Computed values

compound, space group, system, method, remark, result, experiment
VOCl (vanadium(III) oxychloride), -, isolated sheet, HSEsol, -, max. atomic spin moment ms 1.871 Bohr magnetons, -
Na2OsRuF12, C2, -, mBEEF, -, max. atomic spin moment ms 2.272 Bohr magnetons, -
C16H24Br4CuN2, "C2, No. 5", on the lattice of C16H24Cl4CuN2, HSE06+D3, -, max. atomic spin moment ms 0.544 Bohr magnetons, -
CuScF6, "R-3m, No. 166", -, MS-PBEl, -, max. atomic spin moment ms 1.148 Bohr magnetons, -
Ba2CaRuSe6, I4/m, +2.4% biaxial strain in the (001) plane, HSE06, -, max. atomic spin moment ms 0.029 Bohr magnetons, -
Al2NiIr2FeHf2, "P-4m2, No. 115", -, LDA, doubtful, max. atomic spin moment ms 0.000 Bohr magnetons, -
HoCo3B2, P6/mmm, -, LDA+U, -, max. atomic spin moment ms 3.942 Bohr magnetons, "HoCo3B2 (phase not stated): ordered moment = 5.08 μB (for Ho, 4.5 K, neutron diffraction)"
VYNO, "P4/mmm, No. 123", -, TPSS, -, max. atomic spin moment ms 2.265 Bohr magnetons, -
SrRuTeO6, P312, "-2.25% biaxial strain in the (0001) plane, other dimensions held", SCAN, -, max. atomic spin moment ms 1.488 Bohr magnetons, -
AgMoCl6, "R-3, No. 148", +2% uniaxial strain along [1-100], HISS, -, max. atomic spin moment ms 0.805 Bohr magnetons, -
CrScO4, "I4_1/amd, No. 141", spins alternating (001) planes, HSE06, -, max. atomic spin moment ms 0.991 Bohr magnetons, -
1T-Gd2CCl2, P-3m1, -, r²SCAN+D3(BJ), -, max. atomic spin moment ms 6.785 Bohr magnetons, -
SmAsO4, I41/a, -, r²SCAN-L, -, max. atomic spin moment ms 4.900 Bohr magnetons, -
BiCoTi, "F-43m, No. 216", on the lattice of TiCoSb, SCAN, -, max. atomic spin moment ms 0.000 Bohr magnetons, -
Pd4Fe, "I4/m, No. 87", spins parallel, LDA, -, max. atomic spin moment ms 3.230 Bohr magnetons, -
SnCr2CoO6, "R3, No. 146", on the lattice of MnCr2SnO6, r2SCAN, -, max. atomic spin moment ms 2.912 Bohr magnetons, -
TiKCs2F6, "Fm-3m, No. 225", -, optB86b-vdW+SOC, -, max. atomic spin moment ms 0.909 Bohr magnetons; largest magnitude of the atomic orbital moment μL 0.095 Bohr magnetons, -
AuCeBaTe3, "Cmcm, No. 63", -, PBEsol, -, max. atomic spin moment ms 0.937 Bohr magnetons, -
MnK2S2, "Ibam, No. 72", +1.5% uniaxial strain along [100], r²SCAN0, -, max. atomic spin moment ms 4.486 Bohr magnetons, "unstrained MnK2S2 (orthorhombic MnK2S2 type, Ibam): ordered moment = 2.279 μB (single crystal, for Mn, 4 K, single-crystal neutron diffraction)"
CuAcF6, "R-3m, No. 166", -, mBJ, not the ground state, max. atomic spin moment ms 1.292 Bohr magnetons, -
Fe7InN2, Fm-3m, -, HISS, -, max. atomic spin moment ms 3.071 Bohr magnetons, -
IrMnO4, "P2_1, No. 4", -, HSE06+D3(BJ), doubtful, max. atomic spin moment ms 3.253 Bohr magnetons, -
TiBrI2, "Ama2, No. 40", +2% uniaxial strain along [010], M06-SX, -, max. atomic spin moment ms 0.954 Bohr magnetons, -
C10H12Cl2CuN4O2, "P-1, No. 2", -, GAM, -, max. atomic spin moment ms 0.478 Bohr magnetons, -
corundum-type vanadium(III) oxide, "R-3c, No. 167", "+1% biaxial strain in the (11-20) plane, other dimensions held", HSE06, -, max. atomic spin moment ms 1.899 Bohr magnetons, unstrained V2O3 (R-3c): ordered moment = 1.2 μB (for V)
Ga7Eu2Li, "P-4m2, No. 115", -, PBE+U, -, max. atomic spin moment ms 6.730 Bohr magnetons, -
beta-chromium(III) phosphate, -, spins alternating (110) planes, optB88-vdW, -, max. atomic spin moment ms 2.753 Bohr magnetons, "CrPO4 (Cmcm): ordered moment = 2.55 μB (for Cr, 5 K, powder neutron diffraction)"
IrLa6O12, "R-3, No. 148", +3% biaxial strain in the (0001) plane, WC, -, max. atomic spin moment ms 1.381 Bohr magnetons, -
MnPdSeS3, Cm, +0.8% uniaxial strain along [010], LDA, -, max. atomic spin moment ms 2.652 Bohr magnetons, -
MnZn3Te4, R3m, spins parallel, PBEsol, -, max. atomic spin moment ms 4.142 Bohr magnetons, -
CoLa2O4, "Cmce, No. 64", spins alternating (001) planes, HSE06, -, max. atomic spin moment ms 0.925 Bohr magnetons, CoLa2O4 (Cmce): ordered moment = 2.9 μB (for Co)
NpSi2, C2/c, +4.5% biaxial strain in the (001) plane, PBEsol, doubtful: the result may have an error that comes from the set-up or the analysis, max. atomic spin moment ms 3.461 Bohr magnetons, -